Simulation summary

| Compound | Space group | Case | Method | Remark | Result | experimental value |
|---|---|---|---|---|---|---|
| pyrochlore Y2Hf2O7 | Fd-3m | - | HSE06@PBE | - | calculated band gap 4.93 eV | - |
| O₆Pb₂TiZr | I4mm | - | PET-OMat-S (machine-learned potential) | - | volume 14.1 Å³/atom | - |
| ordered Sn₀.₂Si₀.₈C | P3m1 | +1.5% biaxial strain parallel to (0001), zero out-of-plane strain | GGA-PBEsol | - | mean distance to the nearest neighbour 1.911 Å; shortest distance from Si to its first shell of neighbours 1.852 Å; longest distance from Si to its first shell of neighbours 1.958 Å | - |
| Ge₂Sc₂Te₅ | Cm | - | GGA-PBE | - | energy of formation -0.68 eV/atom | - |
| Ga4Se3S | P3m1 | -3.6% biaxial strain in the (0001) plane | LDA | - | volume 21.7 Å³/atom | - |
| CrO₃Sc | R3c | FM spin arrangement | GGA-PBE | - | net moment 0.60 μB/atom | - |
| HfSSe | - | sheet | r²SCAN | doubtful | electron affinity 4.96 eV | - |
| PbSiSn₂ | R3m | uniaxially strained by +1% along [0001] | GGA-PBEsol | - | volume 32.5 Å³/atom | - |
| ClOSc | P4/nmm | - | GGA-PBE | doubtful | lattice constant c 8.541 Å | - |
| BaOPbS | R3m | uniaxially strained by -2% along [0001] | GGA-PBE | - | volume 24.8 Å³/atom | - |
| Li₂O₇P₂Pd | Imma | - | PET-OMAD-S (machine-learned potential) | - | volume 12.6 Å³/atom | volume = 11.42 Å³/atom (diffraction) |
| S₂Se₂SnW | P3m1 | - | rev-vdW-DF2 | - | volume 22.0 Å³/atom | - |
| CoP₄ | Immm | under 12 GPa | SCAN | - | density of states within about 0.2 eV of the Fermi level 0.447 states/eV per atom | - |
| B₄FeNiW₄ | C2/m | +1.5% isotropic strain within the (100) plane | GGA-PBE | - | density of states within about 0.2 eV of the Fermi level 0.395 states/eV per atom | - |
| GeSiCSn | P3m1 | - | PET-MAD-S 1.6 (machine-learned potential) | - | energy of formation 0.37 eV/atom | - |
| face-centered cubic Ag | - | - | optB88-vdW | - | volume 18.2 Å³/atom | volume = 17.05 Å³/atom (293 K, diffraction) |
| cubic CdS | F-43m | - | MACE-MPA-0 (machine-learned potential) | - | volume 26.3 Å³/atom | volume = 24.81 Å³/atom (diffraction) |
| zinc-blende HgSe | F-43m | - | GGA-PBE | without LO-TO splitting | top optical phonon 110 cm-1 | highest zone-centre phonon = 132 cm⁻¹ (far-infrared reflectivity) |
| Al2Ga3As5 | R3m | - | LDA | - | volume 22.3 Å³/atom | - |
| O₄PTi | Cmcm | +0.5% isotropic strain within the (010) plane | PET-OMAD-S (machine-learned potential) | - | volume 10.7 Å³/atom | unstrained O4PTi (Cmcm): volume = 11.09 Å³/atom (diffraction) |
| GaS | - | sheet | r²SCAN | - | ionization energy 6.51 eV | - |
| AuPdSn₈ | C222 | +1.6% strain along [010], no Poisson relaxation | PET-MAD-S 1.6 (machine-learned potential) | - | energy relative to the unstrained cell 1.445 meV/atom; uniaxial stress, positive in tension 1.146 GPa | - |
| GeSiW | I4mm | - | r²SCAN | - | density of states at the Fermi level 0.077 states/eV per atom | - |
| pyrite-type OsS₂ | Pa-3 | - | GGA-PBEsol | - | lowest optical phonon at the zone centre (negative if imaginary) 142.2 cm⁻¹ | - |
| tetragonal rutile O₂V | - | uniaxially strained by -2% along [001] | PW91 | - | net moment 0.32 μB/atom | - |
| CSTa₂ | Amm2 | - | MACE-MPA-0 (machine-learned potential) | - | volume 14.3 Å³/atom | - |
| BaBiNaNbO₆ | F-43m | - | GGA-PBEsol | - | volume 14.6 Å³/atom | - |
| CuPt-ordered In₀.₅Ga₀.₅P | R3m | - | PET-MAD-S 1.6 (machine-learned potential) | - | lowest optical phonon at the zone centre (negative if imaginary) 65.78 cm⁻¹ | - |
| O₆Pb₂ScTa | Amm2 | - | r²SCAN | - | hole mass (harmonic mean over directions) 0.595 m_e | - |
| lonsdaleite Si | - | - | HSE03 | - | calculated smallest direct gap 1.486 eV | Si (phase not stated): smallest direct gap = 3.4 eV (4.2 K, at the Γ point) |
| Ge₃HfO₈ | Immm | uniaxially strained by +1.5% along [010] | HSE06@PBE | - | calculated smallest direct gap 3.286 eV | - |
| As₃In₇NP₃ | Imm2 | +1.5% isotropic strain within the (001) plane | GGA-PBEsol | - | lattice constant a 4.206 Å; lattice constant b 4.209 Å; lattice constant c 39.70 Å; density 5.365 g/cm³; mean distance to the nearest neighbour 2.516 Å; shortest distance from As to its first shell of neighbours 2.607 Å | - |